At the PBE+D3 level, the (010) surface of InAlO3 in Cc (6.1 Å film) shows a computed minimum direct band gap of 2.043 eV. According to PET-OMAD-S (machine-learned potential), Pd1 Se1 Te1 in P3m1 has an atomic volume of 21.3 Å^3/atom. At the vdW-DF-C09 level, Na substituting for K in K2SnCl6 in P21/c (1 in 8) (remark: doubtful: it includes the strain energy of another functional's geometry) shows a substitution energy of 0.90 eV. At the GGA-PBE level, CdAlInTe4 in I-4 shows a second-order elastic constant C12 of 17.00 GPa, a second-order elastic constant C13 of 16.72 GPa, a second-order elastic constant C33 of 35.73 GPa, a second-order elastic constant C44 of 18.34 GPa, a polycrystalline Poisson's ratio ν (Hill average) of 0.244 and a speed of sound (longitudinal, polycrystalline) of 2.843 km s⁻¹. At the GGA-PBE level, the point defect V_Sb (q = 0) in Hf6 Ni1 Sb2 in P31m (27 atoms per supercell) shows an average outward movement of the atoms coordinating the defect site of -0.046 Å and a maximum change in position of a host atom of 0.090 Å. At the SevenNet-l3i5 (machine-learned potential) level, As2 Ba1 Co1 Mn1 in I-4m2 shows an incompressibility of 49 GPa. At the r²SCAN level, Ba2 O9 Sr1 Ti3 in P4mm shows a computed largest energy gap near the Fermi level of 2.268 eV and a computed E_LUMO − E_HOMO of 2.268 eV. At the r2SCAN0 level, HfO2 in P42/nmc shows a computed E_g of 7.46 eV. When HfO2 (monoclinic, P21/c) is measured, the band gap is 6.0 eV (approximate). At the HSE level, a sheet of 2H-WSSe in P63mc (3 layers) shows a computed E_g of 0.94 eV. As measured, WSSe (P3m1) has an optical gap of 1.89 eV (film, 1 layer, 4 K, reflectance contrast and photoluminescence). According to GGA-PBE, Ni1 Pt3 S4 in Pmmm (remark: without LO-TO splitting) has a maximum zone-center phonon frequency (no LO-TO splitting) of 466 1/cm. According to optB88-vdW, a nanosheet of S1 Te1 W1 in Cm (N = 2 layers) has a computed minimum direct band gap of 1.022 eV. According to WC, the (001) face of Mg2 O3 Zn1 in Immm (9.1 Å thick) has a conduction band minimum below the vacuum level of 2.75 eV. At the WC level, the (010) face of K2 Pb1 Si1 Te4 in C2/m (6.3 Å thick) (remark: doubtful: it includes the strain energy of another functional's geometry) shows a surface energy σ of 0.26 J m-2. According to DFT-LDA, the (100) face of B1 Ni2 in I4/mcm (9.9 Å thick) (remark: doubtful: it includes the strain energy of another functional's geometry) has a surface energy σ of 3.30 J m-2. At the HSE06@PBE level, a nanosheet of Bi1 C2 Nb1 in R3m (1 monolayer) shows a computed E_g of 1.49 eV. According to GGA-PBE, the point defect V_P (q = 0) in Al1 As2 Ga2 P1 in Imm2 (30 atoms per supercell) (remark: doubtful) has a net magnetic moment of the simulation cell (spin only) of 0.328 μB and a highest spin magnetic moment among all atomic sites of 0.039 μB. According to GGA-PBEsol, the (100) face of MnP-type NiGe (10.6 Å thick) has an average nearest-neighbor distance ⟨d_NN⟩ of 2.342 Å, a film thickness measured between the outermost atomic centers of 9.865 Å and a shortest interatomic distance d_min of 2.304 Å. At the r2SCAN+D3(BJ) level, the point defect Te_Cl in SiS2-type BeCl2 (5% Te doping) shows a lattice constant a of 5.221 Å, a lattice parameter b of 9.895 Å, a lattice parameter c of 5.232 Å, an average distance from the impurity site to the 2 nearest atoms of 2.417 Å and a lattice volume change on a per-atom basis of 4.296 %. At the BLYP level, the (110) face of bcc Fe in Im-3m (4.0 Å thick) shows a total magnetic moment per atom of 2.73 Bohr magnetons per atom. At the r²SCAN level, the point defect Al_Ge (site 3 of 6) in Ge6 Si1 in C2/m (site fraction 1/36) shows a lattice constant a of 6.913 Å, a lattice parameter b of 3.991 Å, a lattice parameter c of 22.87 Å, an average distance from the impurity site to the 4 nearest atoms of 2.452 Å and a lattice volume change on a per-atom basis of 0.221 %. At the PW91 level, Zr2Ga in I4/mcm shows a near-Fermi-level density of states (DOS, window half-width ≈ 0.4 eV) of 1.024 states/eV per atom. According to optB86b-vdW, the point defect Ta_Mo (site 4 of 4) in C4 Mo2 Si1 Ti1 in P3m1 (25% Ta doping) has a near-Fermi-level density of states (DOS, window half-width ≈ 0.4 eV) of 0.491 states/eV per atom. According to GGA-PBEsol, Zn2Ti3O8 in R-3m has an atomic volume of 11.1 Å^3/atom. According to AM05, Al4 Ni3 in C2/m has a near-Fermi-level density of states (DOS, window half-width ≈ 0.2 eV) of 0.507 states/eV per atom. At the GGA-PBEsol level, C1 Ge1 Sn2 in Pmn21 shows a computed E_g of 0.00 eV. According to r²SCAN, the point defect V_Te (q = 0) (next to 2 Cd and 2 Hg) in Cd2 Hg1 Te3 in I-4m2 (30 atoms per supercell) has an average outward movement of the atoms coordinating the defect site of -0.237 Å and a maximum change in position of a host atom of 2.369 Å. At the HSE06+D3(BJ)-ATM level, the point defect V_As (q = 0) (site 2 of 4) in Al5 As6 Ga1 in Pmm2 (24 atoms per supercell) shows a computed largest energy gap near the Fermi level of 0.619 eV and a computed E_LUMO − E_HOMO of 0.000 eV. According to r2SCAN+D3(BJ), a nanosheet of Mo2 S3 Se1 in Pm (N = 2 layers) has a directional harmonic mean hole mass ⟨1/m_h*⟩⁻¹ of 1.119 mₑ. According to GGA-PBE, a film, in (010) orientation, of Mg1 O3 Zn2 (thickness ≈ 15 Å, indexed as {110} in the underlying cubic cell, Cd substituted for the outermost Zn) has a conduction band minimum below the vacuum level of 4.40 eV. At the GGA-PBEsol level, brannerite-type CdV2O6 shows a lattice constant a of 9.376 Å, a lattice parameter b of 3.540 Å, a lattice parameter c of 6.951 Å, a ρ_calc of 4.861 g cm⁻³, an average nearest-neighbor distance ⟨d_NN⟩ of 1.781 Å and a lattice angle β of the conventional cell of 113.2 degrees. Experimentally, it has a = 9.37, c = 6.955 Å (powder X-ray diffraction, on the paper's own axes) and a density of 4280 kg/m³. According to GGA-PBEsol, the point defect V_Si (q = 0) in Ge1 Mo1 Si1 in Pnma (pure-element reservoirs, 24-atom supercell) has a formation enthalpy of 3.94 eV. At the PBE+D3(BJ) level, a neutral Sb vacancy in LiSbSe2 in R-3m (28-atom cell, from the pure elements) (remark: doubtful: it includes the strain energy of another functional's geometry) shows a formation enthalpy of 1.97 eV.